DFT results

(010)-oriented Bi3SbSe3Te3 surface in Cm, #8, film thickness 8.5 Å | DFT-PBE (remark: doubtful: it includes the strain energy of another functional's geometry) | E_surf: 0.42 J m⁻²
Hf3Ni2Si3 in Cmcm, #63 | r2SCAN+rVV10 | volume: 14.9 Å³ per atom; vs lab value: volume 15.35 Å³/atom (diffraction)